SevenNet-0 (machine-learned potential) run on W2MoO9 (Cmmm) finished: lowest zone-center optical phonon frequency (negative if imaginary) = -226.2 cm⁻¹
RPBE run on Co3S4 (Fd-3m), +2.25% biaxial strain in the (001) plane finished: lowest zone-center optical phonon frequency (negative if imaginary) = 114.7 cm⁻¹
DFT-PBEsol run on rutile GeO2 (P42/mnm), +0.5% biaxial strain in the (001) plane finished: lowest zone-center optical phonon frequency (negative if imaginary) = 152.5 cm⁻¹, average ε_∞ = 4.423, polarization-averaged long-wavelength refractive index = 2.103; vs experimental value: unstrained GeO2 (P42/mnm): electronic permittivity 4.4 (along c); unstrained GeO2 (tetragonal, rutile, P42/mnm): refractive index 2.05
DFT-r2SCAN run on LiRhAl2 (Fm-3m), +2% biaxial strain in the (001) plane finished: lowest zone-center optical phonon frequency (negative if imaginary) = 199.1 cm⁻¹
MACE-MPA-0+D3(BJ) (machine-learned potential) run on ScAlO3 (R3c) finished: lowest zone-center optical phonon frequency (negative if imaginary) = 231.9 cm⁻¹
MACE-MPA-0 (machine-learned potential) run on omega-phase Ti, -0.8% biaxial strain in the (11-20) plane finished: lowest zone-center optical phonon frequency (negative if imaginary) = 88.77 cm⁻¹
DFT (LDA) run on InGaSb2 (P3m1) finished: lowest zone-center optical phonon frequency (negative if imaginary) = 32.09 cm⁻¹
MACE-MPA-0 (machine-learned potential) run on AgMg (R-3m) finished: lowest zone-center optical phonon frequency (negative if imaginary) = 121.9 cm⁻¹
PET-OMat-S+D3(BJ) (machine-learned potential) run on HgZnS2 (P3m1), -2.4% biaxial strain in the (0001) plane finished: lowest zone-center optical phonon frequency (negative if imaginary) = 34.65 cm⁻¹
SevenNet-0 (machine-learned potential) run on half-Heusler YNiBi finished: lowest zone-center optical phonon frequency (negative if imaginary) = 125.4 cm⁻¹
PET-OMat-S (machine-learned potential) run on InSe, sheet, +2% biaxial strain in its plane finished: lowest zone-center optical phonon frequency (negative if imaginary) = 61.76 cm⁻¹
PBEsol+D3(BJ) run on BaSrO2 (R-3m), -4.5% biaxial strain in the (0001) plane finished: lowest zone-center optical phonon frequency (negative if imaginary) = 78.61 cm⁻¹, average ε_∞ = 4.254